Computed values

AlAs₂B [R3m, #160] was studied in PBE0@PBE, where its calculated band gap equals 1.7 eV.

Y2ScAlN4 [R-3m] was studied in GGA-PBE, where its cell length a equals 3.283 Å, its c lattice constant equals 31.77 Å, its density ρ equals 5.138 g/cm^3, its average nearest-neighbor distance ⟨d_NN⟩ equals 2.279 Å and its shortest nearest-neighbor distance equals 2.200 Å.

When CHf (Fm-3m) is measured, the work function is 3.47 eV (298 K). rocksalt CHf (0 0 1) [Fm3̄m, #225] (film thickness 7.0 Å) was studied in LDA, where its vacuum work function equals 4.2 eV.

Experimentally, Cu3S4V (P-43m) has a volume of 19.59 Å³/atom (diffraction). Within GGA-PBEsol, sulvanite Cu₃S₄V is found to have a V/N of 19 Å^3/atom.

Within PET-MAD-S 1.6+D3(BJ) (machine-learned potential), Ge₂Mg₃N₈Si₂Zn [P1, #1] is found to have a V/N of 11 Å^3/atom.

A sheet of GaSe [P-6m2] (4 layers) was studied in PBE+D3, where its directional harmonic mean hole mass ⟨1/m_h*⟩⁻¹ equals 1.742 m₀.

Cs₂FN (1 0 0) [Imm2, #44] (film thickness 7.4 Å) was studied in GGA-PBEsol, where its specific surface energy equals -0.1 J m⁻².

Within GGA-PBEsol, a Sn-for-Bi substitution in half-Heusler BiGdPt (1/8 substitution) is found to have a calculated occupied-unoccupied gap of 0.000 eV.

Within GGA-PBEsol, ordered HgSe₀.₂Te₀.₈ (0 1 0) [Cm, #8] (film thickness 4.6 Å) is found to have a CBM depth below vacuum of 3.8 eV.

Experimentally, Ir (Fm-3m) has a product of resistivity and mean free path of 3.8 10⁻¹⁶ Ω m² (film, 295 K, by Fuchs' model, Fuchs-Sondheimer fit of resistivity against thickness). Within GGA-PBEsol, fcc Ir [Fm-3m] is found to have a density of states within about 0.4 eV of the Fermi energy of 0.942 states/eV per atom, a Drude plasma energy ħω_p averaged over directions of 10.69 eV and a direction-averaged ρλ of 3.679 10⁻¹⁶ Ω m².

In experiments on Si0.5Ge0.5 (alloy, amorphous), the optical gap is 1.45 eV (film, hydrogenated a-Si,Ge:H, about 50 at.% Ge, glow discharge, Tauc plot). Within HSE06@PBE, ordered Si₀.₅Ge₀.₅ (112̄0) [P3m1, #156] (slab thickness 3.9 Å, H-passivated) is found to have a calculated band gap of 2.8 eV.

Experimentally, InRh (Pm-3m) has a volume of 16.32 Å³/atom (diffraction). B2 InRh was studied in GGA-PBEsol, where its V/N equals 16 Å^3/atom.

Within GGA-PBEsol, LiSc2Pt [Fm-3m] is found to have a formation enthalpy of -0.7 eV atom⁻¹.

The (110) surface of Mg2Si [Fm-3m] (8.9 Å film) was studied in GGA-PBEsol, where its specific surface energy equals 0.9 J m⁻².

Within GGA-PBEsol, BaO₆SrZr₂ [Imm2, #44] is found to have a cell length a of 5.860 Å, a lattice parameter b of 8.240 Å and a c lattice constant of 5.874 Å.

Within LDA, ordered Mg₀.₅Zn₀.₅O [Cmmm, #65] is found to have a cell length a of 7.657 Å, a lattice parameter b of 7.707 Å, a c lattice constant of 3.246 Å, a density ρ of 4.219 g/cm^3, an average nearest-neighbor distance ⟨d_NN⟩ of 1.927 Å and a shortest nearest-neighbor distance of 1.921 Å.

Within rev-vdW-DF2, a two-dimensional (2D) nanosheet of Bi₂GeTe₄ [R3m, #160] (N = 2 layers) is found to have an average nearest-neighbor distance ⟨d_NN⟩ of 3.035 Å, a thickness between the outermost atoms of 25.32 Å and an average interlayer distance d of 14.05 Å.

B₄NP₃ [P6₃mc, #186] was studied in PBE+D3(BJ), where its directional harmonic mean hole mass ⟨1/m_h*⟩⁻¹ equals 0.343 m₀.

Within LDA, AsB₆N₃P₂ [P31m, #157] (remark: doubtful: the gap is so narrow that the bands may be inverted) is found to have a directional harmonic mean hole mass ⟨1/m_h*⟩⁻¹ of 0.343 m₀.

ordered Sn₀.₅Ge₀.₅ (101̄0) [P3̄m1, #164] (slab thickness 11.3 Å, H-passivated) was studied in GGA-PBE, where its nucleus-to-nucleus film thickness excluding hydrogen atoms equals 9.182 Å and its minimum pair distance r_min (H atoms omitted) equals 2.510 Å.

delta-H₂Ti (1 1 1) [Fm3̄m, #225] (film thickness 7.7 Å) was studied in LDA, where its vacuum work function equals 4.6 eV.

Within PET-MAD-S 1.6 (machine-learned potential), the (100) surface of TaReSi4 [C2/m] (15.8 Å film) is found to have a specific surface energy of 1.7 J m⁻².

F₄FeNi [Cmmm, #65] was studied in GGA-PBEsol, where its magnetization M equals 1.0 μ_B/atom.

N₂ScY (0 1 0) [C2/m, #12] (film thickness 8.3 Å) was studied in LDA, where its CBM depth below vacuum equals 2.6 eV.